DFT results

LiInSnTe4 in I-4 | r2SCAN+rVV10 | E_f: -0.48 eV/atom
CoAl2O4 in Fd-3m | r2SCAN | total magnetic moment per atom: 0.00 μB per atom
VLuB4 in Cmmm, No. 65 | r2SCAN | crystallographic density D_x: 7.78 g cm⁻³ | energy above the lowest-energy combination of other phases: -15 meV atom⁻¹ | E_coh: 6.42 eV/atom | DOS at the Fermi level: 0.15 per eV per atom
AuGdGe in P6_3mc, No. 186 | r2SCAN | exothermicity of the O2 uptake reaction: 9.01 eV per molecule | first-step O2 uptake by mass: 3.7 %
FeLi2SiO4 in P2_1/m, No. 11 | r2SCAN+U | average volume per atom: 10.3 Å3/atom [measured: FeLi2SiO4 (Pmn21): volume 10.44 Å³/atom (diffraction)]
BaGaSnBi in I4/mmm | r2SCAN | total magnetic moment per atom: 0.00 μB per atom
ZnCs2GeO4 in I-4, No. 82 | r2SCAN+U | E_f: -1.90 eV/atom
Rb2TeBr2Cl4 in I4/m, No. 87 | HSEsol | E_f: -1.28 eV/atom